sphalerite zinc monoselenide by PBE+D4 => theoretical direct band gap 1.300 eV [experimental value: band gap = 2.58 eV (298 K, direct)]
Br2 Li4 Sr1 Te2 [P4/mmm, No. 123] by GGA-PBE => ΔHf -1.31 eV/atom
KLaTiO4 [P4/nmm], at 7.5 GPa by TPSS => theoretical bandgap 2.62 eV [experimental value: KLaTiO4 (P4/nmm) at ambient pressure: band gap = 4.09 eV (powder)]
MgZnO2 [Cm] by r²SCAN => theoretical bandgap 2.49 eV [experimental value: Mg0.5Zn0.5O (alloy): band gap = 4.5 eV (film)]